First-principles data

compound	symmetry	theory	result	experimental value
cubic Ru3Ta	Pm-3m, cubic	r2SCAN meta-GGA	mean Bader charge (Ta) 1.43 e; mean Bader charge (Ru) -0.48 e	-
Y2Ir2Al3	C2/m	r2SCAN meta-GGA	elastic constant (C11) 143 GPa; elastic constant (C12) 99.6 GPa; elastic constant (C13) 69.5 GPa; elastic constant (C22) 203 GPa; elastic constant (C23) 99.7 GPa; elastic constant (C33) 205 GPa	-
Bi2OS2	Cmc21	HSE06 hybrid DFT	calculated least direct gap 2.18 eV; calculated band gap with spin-orbit coupling 1.29 eV; calculated least direct gap with spin-orbit coupling 1.59 eV	Bi2OS2 (tetragonal layered, CeOBiS2 type, P4/nmm): band gap = 0.99 eV (powder, diffuse reflectance); Bi2OS2 (P4/nmm): optical gap = 0.99 eV (from a Tauc plot that assumes a direct transition, at an unstated temperature, by diffuse reflectance, on a powder)
TiV2Ga	Ama2	r2SCAN meta-GGA	log moment slope with log volume 2.35; hydrostatic bulk modulus 125 GPa	-
hexagonal Hg3Eu	P63/mmc, hexagonal	r2SCAN meta-GGA	mean Bader charge (Eu) 1.37 e; mean Bader charge (Hg) -0.46 e	-
monoclinic Hf2Te	C2/m, monoclinic	r2SCAN meta-GGA	nearest neighbours (Hf–Te) 2.90 Å; nearest neighbours (Hf–Hf) 3.01 Å	-
orthorhombic TiPbO3	Imma, orthorhombic	HSE06 hybrid DFT	calculated least direct gap 2.68 eV; calculated band gap with spin-orbit coupling 2.64 eV; calculated least direct gap with spin-orbit coupling 2.65 eV	-
tetragonal Rh2MgY3	P4/mmm, tetragonal	r2SCAN meta-GGA	colour CIELAB (L*) 71; colour CIELAB (a*) 2; colour CIELAB (b*) 2; colour CIELAB (C*) 2	-